Computed values

Stillinger-Weber (force field) gives hexagonal cadmium telluride an atomic volume of 34.0 Å3/atom. In the lab, CdTe (F-43m) shows a volume of 34.01 Å³/atom (diffraction). GW (G0W0 from HSE06) gives LaAuOS (space group Cmme) a theoretical electronic band gap of 1.47 eV. MS-B86bl predicts that PtIn$_4$ (space group Im$\bar{3}$m) has an E$_{form}$ of -0.12 eV/atom. DFT-LDA gives barium orthosilicate (Ba$_2$SiO$_4$) (space group P2$_1$/m) (-1.2% (100) biaxial strain) (remark: doubtful) a directionally averaged hole effective mass (harmonic mean) of 4.548 m_e. r²SCAN+D3(BJ) predicts that W$_3$NbS$_6$Te$_2$ (space group Imm2) has an atomic volume of 20.2 Å3/atom. optB86b-vdW predicts that Pd$_2$Al (space group C2/m) (remark: doubtful: it includes the strain energy of another functional's geometry) has an E$_{form}$ of -0.76 eV/atom. r²SCAN+D3(BJ) gives iodine (I) (space group I4/mmm) an atomic volume of 38.8 Å3/atom. In experiments on I (Cmce), the volume is 42.63 Å³/atom (diffraction). r²SCAN predicts that MgCdZn2O4 (space group I-4m2) has an E$_{form}$ of -1.77 eV/atom. MACE-MPA-0 (machine-learned potential) gives LaBi4ScO9 (space group Cm) an atomic volume of 15.9 Å3/atom. HSE predicts that Rb$_2$BaCd$_2$S$_4$ (space group C2/m) (with the lattice vectors of Cs$_2$BaCd$_2$S$_4$) has a theoretical electronic band gap of 2.68 eV. r²SCAN gives ordered CdSnS$_{0.5}$Te$_{1.5}$ (space group P4mm) a DOS within ~0.2 eV of E$_F$ of 0.244 states/eV per atom. PET-MAD-S 1.6 (machine-learned potential) gives Ag$_2$ScAsSe$_4$ (space group Imma) a lowest zone-centre optic mode frequency (negative when imaginary) of -86.34 1/cm.